Simulation summary

[DFT (r2SCAN)] PbAsO2Cl (P212121): volume = 20.0 Å3/atom [measured: volume = 19.56 Å³/atom (diffraction)]
[DFT (r2SCAN)] Hf2NiS4 (Fd-3m): n(Ni 3d) per atom summed over filled states = 8.9, occupied Ni 3d band centre relative to EF = -1.08 eV, n(Hf 5d) per atom summed over filled states = 2.8, n(S 3p) per atom summed over filled states = 4.6, occupied S 3p band centre relative to EF = -4.51 eV
[DFT (r2SCAN)] Au3Nb13 (Pmmm): lightness (L*) = 85, a* value = 0.00, b* coordinate in CIELAB colour space = 2, CIELAB chroma = 2
[DFT (r2SCAN)] Sn2PtPdHf2 (Pm): modulus of rigidity = 68.7 GPa, Young's modulus E = 178 GPa, ν = 0.29, theoretical density = 11.7 g/cm3, modulus of hydrostatic compression = 143 GPa, universal anisotropic index = 0.14
[DFT (r2SCAN)] Al9PdCa (P63/mmc): lightness (L*) = 86, a* value = 1, b* coordinate in CIELAB colour space = -3, CIELAB chroma = 3
[r²SCAN+rVV10] C5H6F6O2 (P1): density of states effective mass for electrons = 1.5 mₑ, effective DOS Nc (T = 300 K) = 4.8e+19 cm⁻³, energy separation to the next conduction band = 0.29 eV, effective mass of a hole (m*h) = 11 mₑ, DOS effective mass m*_DOS (holes) = 12 mₑ, effective density of states for holes at room temperature = 1.1e+21 cm⁻³
[DFT (r2SCAN)] PdAs (Pnma): Fermi-level density of states = 0.45 per eV per atom
[r²SCAN+rVV10] HgAgI3 (C2/m): n(Ag 4d) per atom summed over filled states = 9.9, Ag 4d-band center vs. VBM (occupied states) = -3.00 eV, n(Hg 5d) per atom summed over filled states = 10, Hg 5d-band center vs. VBM (occupied states) = -6.66 eV, n(I 5p) per atom summed over filled states = 5.4, I 5p-band center vs. VBM (occupied states) = -2.16 eV